Computed values

With GGA-PBEsol, we obtain for RhMo2Nb2Ta (I4mm) (under 12 GPa pressure) a min. optical phonon freq. at Γ (imag. as negative) of 79.85 1/cm.
Calculations on Li2AgPS4 (I-42m) with PET-OMat-S (machine-learned potential) yield a cell volume per atom of 20.3 Å3/atom.
With AM05, we obtain for MnTi3Mo2 (R-3m) a DOS near E_F (about ±0.2 eV) of 1.021 states/eV per atom.
Calculations on B27 hafnium monoboride with PET-OMAD-S (machine-learned potential) (remark: without LO-TO splitting) yield a maximum zone-center phonon frequency (no LO-TO splitting) of 642 1/cm.
Calculations on GaAgTe2O8 (C2/m) with r²SCAN yield a min. optical phonon freq. at Γ (imag. as negative) of 57.54 1/cm.
With GGA-PBEsol, we obtain for GaPd6Y (P4/mmm) a DOS near E_F (about ±0.2 eV) of 0.681 states/eV per atom, a Voigt–Reuss–Hill shear modulus of 52.02 GPa, a Young's modulus E in the Hill approximation of 141.1 GPa, a single-crystal elastic constant C11 of 200.3 GPa, a single-crystal elastic constant C12 of 137.8 GPa and a single-crystal elastic constant C13 of 147.9 GPa.
With HSE06, we obtain for ZrTiZn4 (Pmmm) a cell volume per atom of 16.3 Å3/atom.
Calculations on Cd3ZnSe4 (Cm) with GW (G0W0@HSE06) yield a calculated band-gap energy of 1.96 eV.
With r2SCAN+D3(BJ), we obtain for RhLi3O4 (Cmmm) (+1% equibiaxial strain in (010)) a cell volume per atom of 8.7 Å3/atom.
Calculations on ordered Si0.25Ge0.75 (R3m) (+1.5% equibiaxial strain in (0001)) with AK13 yield a calculated minimum direct band gap of 0.892 eV.
With LDA, we obtain for CuPdNi2Ge2 (P4mm) a calculated band-gap energy of 0.00 eV.
Calculations on Au4Si (Im-3m) with r2SCAN+SOC yield a calculated band-gap energy of 0.00 eV.
With r²SCAN, we obtain for SrMgIn2Al (I-4m2) a cell volume per atom of 26.3 Å3/atom.
Calculations on TaAs (I41md) (+1.5% shear strain between [001] and [110]) with LDA yield a calculated band-gap energy of 0.00 eV.
Calculations on HfK2H6 (P-62m) with PET-MAD-S 1.6 (machine-learned potential) yield a bulk modulus B of 41 GPa.
Calculations on Zn2MgO3 (I4/mmm) (-1.6% equibiaxial strain in (001)) with HSE06 yield a calculated minimum direct band gap of 4.504 eV. Experimentally, Zn2MgO3 (alloy, P63mc) has a band gap of 3.99 eV (film, optical transmission).